First-principles data

orthorhombic RhPd<sub>2</sub>BiTe<sub>2</sub> (Pnma)
functional: DFT-PBEsol
magnetic moment: 0.00 μ_B/atom

hexagonal Nb<sub>3</sub>Ge<sub>2</sub>N<sub>2</sub> (P-6m2)
functional: DFT (r2SCAN)
magnetic moment: 0.00 μ_B/atom

Pd2PtAl6 (P3m1)
functional: DFT (r2SCAN)
magnetic moment: 0.00 μ_B/atom

tetragonal Nb<sub>4</sub>Hf<sub>3</sub>Sr<sub>2</sub>Ba<sub>2</sub>O<sub>15</sub> (P4/mbm)
functional: DFT (r2SCAN)
magnetic moment: 0.00 μ_B/atom

Ti2Ru8AlSi5 (P4/mmm)
functional: DFT (r2SCAN)
magnetic moment: 0.00 μ_B/atom

monoclinic Sn<sub>4</sub>Nb<sub>6</sub>Hf<sub>4</sub>MgC<sub>8</sub> (P2/m)
functional: DFT (r2SCAN)
magnetic moment: 0.00 μ_B/atom

tetragonal Zr<sub>5</sub>U<sub>4</sub>C<sub>9</sub> (I4/mmm)
functional: DFT (r2SCAN)
remark: the magnetic order is undecided
magnetic moment: 0.11 μ_B/atom

TlSc3Zr2N4 (P63/mmc, #194)
functional: DFT (r2SCAN)
magnetic moment: 0.00 μ_B/atom

orthorhombic Zr<sub>3</sub>AlGe<sub>2</sub>Te<sub>3</sub> (Pmm2)
functional: r2SCAN+rVV10
magnetic moment: 0.00 μ_B/atom

orthorhombic Zr<sub>5</sub>Sb<sub>3</sub>O (Pnma)
functional: DFT (r2SCAN)
magnetic moment: 0.00 μ_B/atom

Zr3C2Te (R-3m)
functional: DFT (r2SCAN)
magnetic moment: 0.00 μ_B/atom

tetragonal Bi<sub>2</sub>Co<sub>2</sub>VSc (I-42d)
functional: DFT (r2SCAN)
magnetic moment: 0.00 μ_B/atom

orthorhombic InReFe<sub>2</sub> (Cmcm)
functional: DFT (r2SCAN)
remark: the magnetic order is undecided
magnetic moment: 1.37 μ_B/atom

Ti2Mo2SiB6 (Cmmm)
functional: DFT-PBEsol
magnetic moment: 0.00 μ_B/atom

Mg2InAsTe2 (Cmc21)
functional: r2SCAN+rVV10
magnetic moment: 0.00 μ_B/atom

TlSbO3 (P-31c)
functional: DFT (r2SCAN)
magnetic moment: 0.00 μ_B/atom

orthorhombic TlCdZr<sub>12</sub>C<sub>6</sub>Te<sub>4</sub> (Amm2)
functional: DFT (r2SCAN)
magnetic moment: 0.00 μ_B/atom

ErCo3B2 (P6/mmm, #191)
functional: DFT (r2SCAN)
remark: 4f moments left out
magnetic moment: 0.05 μ_B/atom
expt.: saturation moment per atom 1.483 μB (magnetization at 4.2 K up to 7 T)

monoclinic Cs<sub>2</sub>Hg<sub>2</sub>I<sub>4</sub>Br<sub>2</sub>·H<sub>2</sub>O (Pc)
functional: r2SCAN+rVV10
magnetic moment: 0.00 μ_B/atom

Mg3Ga10Sn3P16 (P-43n)
functional: DFT (r2SCAN)
magnetic moment: 0.00 μ_B/atom

orthorhombic Ag<sub>3</sub>AsSe<sub>4</sub> (Pmn2<sub>1</sub>)
functional: r2SCAN+rVV10
magnetic moment: 0.00 μ_B/atom

cubic Zn<sub>12</sub>Mg<sub>3</sub>GeSe<sub>16</sub> (I-43m)
functional: r2SCANh
magnetic moment: 0.00 μ_B/atom

orthorhombic AuMn<sub>4</sub>B<sub>4</sub> (Immm)
functional: DFT-PBEsol
magnetic moment: 0.00 μ_B/atom

monoclinic Pd<sub>9</sub>Hf<sub>3</sub>K<sub>2</sub>As<sub>3</sub>P<sub>4</sub> (Pm)
functional: r2SCAN+rVV10
magnetic moment: 0.00 μ_B/atom